trigonal KTlO2 (space group P-3m1, no. 164) was studied in DD-r2SCANH, where its theoretical band gap Eg equals 2.70 eV.
rhombohedral Se4O9 (space group R-3, no. 148) ((0001)-plane biaxial strain: -2%) was studied in LDA, where its theoretical band gap Eg equals 1.63 eV.
orthorhombic GaInNAs (space group Pmn2_1, no. 31) was studied in optB88-vdW, where its theoretical band gap Eg equals 0.00 eV.
triclinic CuMg2As2O8 (space group P-1, no. 2) was studied in HSE06, where its theoretical band gap Eg equals 4.09 eV.
monoclinic Li3AsSe3S (space group Cm, no. 8) was studied in RS-DDH, where its theoretical band gap Eg equals 3.01 eV.
monoclinic Sc2InAlN4 (space group Pm, no. 6) ((010)-plane biaxial strain: +0.5%) was studied in evGW@r2SCAN, where its theoretical band gap Eg equals 3.09 eV.
Within evGW0@r2SCAN, tetragonal Ga5P4Sb (space group I-4m2, no. 119) is found to have a theoretical band gap Eg of 1.64 eV.
monoclinic SrPb2O2F2 (space group C2/m, no. 12) was studied in LDA, where its theoretical band gap Eg equals 2.28 eV.
CsK3Pb4O6 (space group R3) was studied in DSH+SOC, where its theoretical band gap Eg equals 2.54 eV.
hexagonal BaBr2 was studied in HSE06, where its theoretical band gap Eg equals 5.00 eV.
rhombohedral MgCdSTe (space group R3m, no. 160) was studied in HISS, where its theoretical band gap Eg equals 1.97 eV.
Be4Zn4S7Se (space group P3m1) was studied in MN15, where its theoretical band gap Eg equals 5.25 eV.
Within MS0, rhombohedral MgInAlO4 (space group R3m, no. 160) (uniaxially strained by +2% along [0001]) is found to have a theoretical band gap Eg of 3.13 eV.
Within GW (G₀W₀@HSE06), hexagonal BaZnOS (space group P6_3mc, no. 186) is found to have a theoretical band gap Eg of 4.20 eV. Experimentally, BaZnOS (Cmcm) has an optical gap of 3.9 eV (give or take 0.3, at an unstated temperature, by diffuse-reflectance spectroscopy).
orthorhombic InGaAlAs3 (space group C222_1, no. 20) was studied in evGW0@r2SCAN, where its theoretical band gap Eg equals 1.56 eV.
Within DD-r2SCANH, tetragonal Ga3Al2N5 (space group I-4m2, no. 119) is found to have a theoretical band gap Eg of 4.47 eV. Experiment gives Al0.4Ga0.6N (alloy, wurtzite, P63mc) a band gap of 4.22 eV (film, 295 K, optical transmission).